Calculated properties

AuGeP2(110) surface [#122], 3.9 Å thick | TASK | near-Fermi-level density of states (DOS, window half-width ≈ 0.2 eV) 0.606 states/eV per atom
Zr5ZnSb3 [#193], neutral zirconium-on-zinc antisite defect, simulation box of 36 atoms | rMS-RPBEl | near-Fermi-level density of states (DOS, window half-width ≈ 0.4 eV) 0.599 states/eV per atom
FrRbK2BrCl3 [#6] | PBEsol | ε(0) 6.0
In2Te5(II) [C2/c], sheet, 3 layers | HSE12 | electron affinity 3.99 eV
TiSnS2Se2 [Cm], P substituting for S (site 3 of 3), 1 in 12 | r2SCAN | substitution energy E_sub 1.69 eV
Fe2Mo(10-10) surface [#194], 4.0 Å thick | PBEsol+DMFT | calculated band-gap energy 0.00 eV
ordered Cd0.25Zn0.75Se [#38], substitutional tellurium impurity at the selenium site (next to 2 Cd and 2 Zn), 1 out of 16 | LDA (remark: doubtful: it includes the strain energy of another functional's geometry) | substitution energy E_sub 0.76 eV
Cs2PtH4 [#136], neutral platinum self-interstitial, supercell size: 28 atoms, reference: pure elements | vdW-DF3-opt1 | formation enthalpy 1.34 eV
YAlN2 [#115], neutral yttrium-site vacancy, supercell size: 32 atoms, reference: pure elements | HSE06 | formation enthalpy 7.32 eV
LaPd5Al2(100) surface [#139], 6.2 Å thick | HSE06 | E_vac − EF 3.90 eV
Nb4Mo3Cr(110) surface [#123], 4.5 Å thick | HSE06 (remark: doubtful) | E_vac − EF 4.43 eV
RaSb2O6(10-11) surface [#162], 11.0 Å thick | HSEsol | calculated Eg^dir 4.130 eV
Pt3Au2Cu4(100) surface [#12], 16.0 Å thick | r2SCAN | average nearest-neighbor distance 2.616 Å | distance between the top and bottom atomic planes of the slab 14.65 Å | shortest nearest-neighbor distance 2.576 Å
ZrTiV2N4 [R-3m], P substituting for N (next to 3 Ti and 3 Zr), 4.17% P | optB88-vdW (remark: doubtful: the cells may differ in a second way, such as a distortion that only some of them made, so their differences needn't come from the stated change) | near-Fermi-level density of states (DOS, window half-width ≈ 0.4 eV) 0.576 states/eV per atom
In2AlAs2Sb [P1], neutral In vacancy (site 2 of 4), 24-atom cell, from the pure elements | MACE-MPA-0 (machine-learned potential) | formation enthalpy 1.52 eV
CaPd2PAs [#107] | PET-OMat-S (machine-learned potential) | min. optical phonon freq. at Γ (imag. as negative) 63.15 cm-1
MgSc4Ir2Cu [#166], neutral copper-site vacancy, simulation box of 32 atoms | r2SCAN | mean outward relaxation of the nearest neighbours around the defect -0.057 Å | greatest distance moved by any host atom 0.116 Å
BeZnTe2 [#26], neutral interstitial krypton atom, simulation box of 32 atoms | HSE06 | greatest distance moved by any host atom 0.221 Å
3R beta-CuCNS | GW (G0W0@r2SCAN) | calculated largest Eg near the Fermi energy 3.130 eV | calculated E_LUMO − E_HOMO 3.130 eV [experiment: band gap = 3.6 eV (beta, hexagonal (rhombohedral), powder, UV-visible absorption)]
HfGeSi2O8 [#71], neutral silicon-on-hafnium antisite defect, simulation box of 48 atoms | HSE06 | calculated largest Eg near the Fermi energy 4.441 eV | calculated E_LUMO − E_HOMO 4.441 eV
CaAuGa [C2/m] | HSE06 | near-Fermi-level density of states (DOS, window half-width ≈ 0.2 eV) 0.362 states/eV per atom
ordered TiTa0.5Nb0.5C2(110) surface [#99], 11.0 Å thick | r2SCAN+SOC | calculated band-gap energy 0.00 eV
Ga2Al2P3As [P1], neutral P-on-As antisite (next to 2 Al and 2 Ga), 32-atom cell | MN12-SX | calculated largest Eg near the Fermi energy 2.103 eV | calculated E_LUMO − E_HOMO 2.103 eV
ordered Ge0.75Si0.25 [#63] | HSE06 | calculated largest Eg near the Fermi energy 0.848 eV | calculated E_LUMO − E_HOMO 0.848 eV